AlIn5Sb6 (P31m, no. 157)
functional: DFT-PBEsol
longitudinal wave velocity of the polycrystalline aggregate: 3.616 km s⁻¹
polycrystalline transverse sound velocity: 1.962 km s⁻¹
Debye temperature from elastic constants: 201.8 K

Mg2Y3ScPd6 (I4mm, no. 107)
functional: DFT-PBEsol
longitudinal wave velocity of the polycrystalline aggregate: 4.480 km s⁻¹
polycrystalline transverse sound velocity: 2.162 km s⁻¹
Debye temperature from elastic constants: 273.2 K

NiPdAuZn (Pmmm, no. 47)
functional: DFT-r2SCAN
longitudinal wave velocity of the polycrystalline aggregate: 4.372 km s⁻¹
polycrystalline transverse sound velocity: 2.091 km s⁻¹
Debye temperature from elastic constants: 290.3 K

B1 AlN
functional: DFT-r2SCAN
longitudinal wave velocity of the polycrystalline aggregate: 12.07 km s⁻¹
polycrystalline transverse sound velocity: 7.670 km s⁻¹
Debye temperature from elastic constants: 1245 K
experiment: AlN (P63mc): longitudinal speed of sound = 10.72 km/s (ceramic, hot pressed, 1% porosity), transverse speed of sound = 6.4 km/s (from the single-crystal elastic constants); AlN (wurtzite, P63mc): Debye temperature = 962 K (for T < 300 K)

Co2AgAl (P3m1)
functional: DFT-PBEsol
longitudinal wave velocity of the polycrystalline aggregate: 5.349 km s⁻¹
polycrystalline transverse sound velocity: 2.662 km s⁻¹
Debye temperature from elastic constants: 377.5 K

SnNi2SeS2 (C2/m, no. 12)
functional: DFT-r2SCAN
longitudinal wave velocity of the polycrystalline aggregate: 3.895 km s⁻¹
polycrystalline transverse sound velocity: 2.125 km s⁻¹
Debye temperature from elastic constants: 269.9 K

ScHfZn2 (Fm-3m, no. 225)
functional: PET-OMAD-S (machine-learned potential)
longitudinal wave velocity of the polycrystalline aggregate: 4.334 km s⁻¹
polycrystalline transverse sound velocity: 2.331 km s⁻¹
Debye temperature from elastic constants: 297.8 K

Fe5As (Cmmm, no. 65)
functional: DFT-PBEsol
longitudinal wave velocity of the polycrystalline aggregate: 5.851 km s⁻¹
polycrystalline transverse sound velocity: 3.057 km s⁻¹
Debye temperature from elastic constants: 455.2 K

W4ReMo3Sn4 (Amm2, no. 38)
functional: DFT-PBEsol
longitudinal wave velocity of the polycrystalline aggregate: 4.756 km s⁻¹
polycrystalline transverse sound velocity: 2.655 km s⁻¹
Debye temperature from elastic constants: 334.2 K

double perovskite NaBa2O6I
functional: MACE-MPA-0 (machine-learned potential)
longitudinal wave velocity of the polycrystalline aggregate: 4.850 km s⁻¹
polycrystalline transverse sound velocity: 2.874 km s⁻¹
Debye temperature from elastic constants: 382.7 K

Hf3Zr2TiAg6 (Cmm2)
functional: DFT-PBEsol
longitudinal wave velocity of the polycrystalline aggregate: 4.407 km s⁻¹
polycrystalline transverse sound velocity: 2.325 km s⁻¹
Debye temperature from elastic constants: 292.0 K

Sc2Rh6B (Fm-3m, no. 225)
functional: MACE-MPA-0 (machine-learned potential)
longitudinal wave velocity of the polycrystalline aggregate: 5.678 km s⁻¹
polycrystalline transverse sound velocity: 2.900 km s⁻¹
Debye temperature from elastic constants: 397.3 K

AlIn3PAsSb2 (Amm2, no. 38)
functional: DFT-PBEsol
longitudinal wave velocity of the polycrystalline aggregate: 4.108 km s⁻¹
polycrystalline transverse sound velocity: 2.218 km s⁻¹
Debye temperature from elastic constants: 239.6 K

BaRa3Te4 (Pm-3m, no. 221)
functional: HSEsol+SOC
longitudinal wave velocity of the polycrystalline aggregate: 2.972 km s⁻¹
polycrystalline transverse sound velocity: 1.668 km s⁻¹
Debye temperature from elastic constants: 155.5 K

Mn2TiS4 (C2/m, no. 12)
functional: DFT-PBEsol
longitudinal wave velocity of the polycrystalline aggregate: 6.036 km s⁻¹
polycrystalline transverse sound velocity: 3.686 km s⁻¹
Debye temperature from elastic constants: 489.6 K

CsK2InF4 (Cm, no. 8)
functional: DFT-PBEsol
longitudinal wave velocity of the polycrystalline aggregate: 2.677 km s⁻¹
polycrystalline transverse sound velocity: 1.294 km s⁻¹
Debye temperature from elastic constants: 153.9 K

Nb3VCr2Co2 (I4mm)
functional: DFT-PBEsol
longitudinal wave velocity of the polycrystalline aggregate: 5.959 km s⁻¹
polycrystalline transverse sound velocity: 2.572 km s⁻¹
Debye temperature from elastic constants: 363.5 K

Co3Ni (I4/mmm, no. 139)
functional: DFT-PBEsol
longitudinal wave velocity of the polycrystalline aggregate: 6.534 km s⁻¹
polycrystalline transverse sound velocity: 3.590 km s⁻¹
Debye temperature from elastic constants: 545.8 K

In6Ga2PtO8 (Fm-3m, no. 225)
functional: DFT-HSE06
longitudinal wave velocity of the polycrystalline aggregate: 5.457 km s⁻¹
polycrystalline transverse sound velocity: 2.841 km s⁻¹
Debye temperature from elastic constants: 385.5 K

Mn2CoAl (P4mm)
functional: DFT-PBEsol
remark: doubtful
longitudinal wave velocity of the polycrystalline aggregate: 7.038 km s⁻¹
polycrystalline transverse sound velocity: 4.149 km s⁻¹
Debye temperature from elastic constants: 610.8 K

Ba3Sr3Bi2SbCl3 (Cm, no. 8)
functional: DFT-PBEsol
longitudinal wave velocity of the polycrystalline aggregate: 2.596 km s⁻¹
polycrystalline transverse sound velocity: 1.396 km s⁻¹
Debye temperature from elastic constants: 140.1 K

Ti2MoCu (Fm-3m, no. 225)
functional: PET-OMAD-S (machine-learned potential)
longitudinal wave velocity of the polycrystalline aggregate: 5.701 km s⁻¹
polycrystalline transverse sound velocity: 2.869 km s⁻¹
Debye temperature from elastic constants: 393.2 K

Nb2MoCo (Fm-3m, no. 225)
functional: SevenNet-l3i5 (machine-learned potential)
longitudinal wave velocity of the polycrystalline aggregate: 4.865 km s⁻¹
polycrystalline transverse sound velocity: 1.409 km s⁻¹
Debye temperature from elastic constants: 191.2 K

MgScGaSe4 (P222, no. 16)
functional: DFT-PBEsol
longitudinal wave velocity of the polycrystalline aggregate: 3.374 km s⁻¹
polycrystalline transverse sound velocity: 1.507 km s⁻¹
Debye temperature from elastic constants: 169.2 K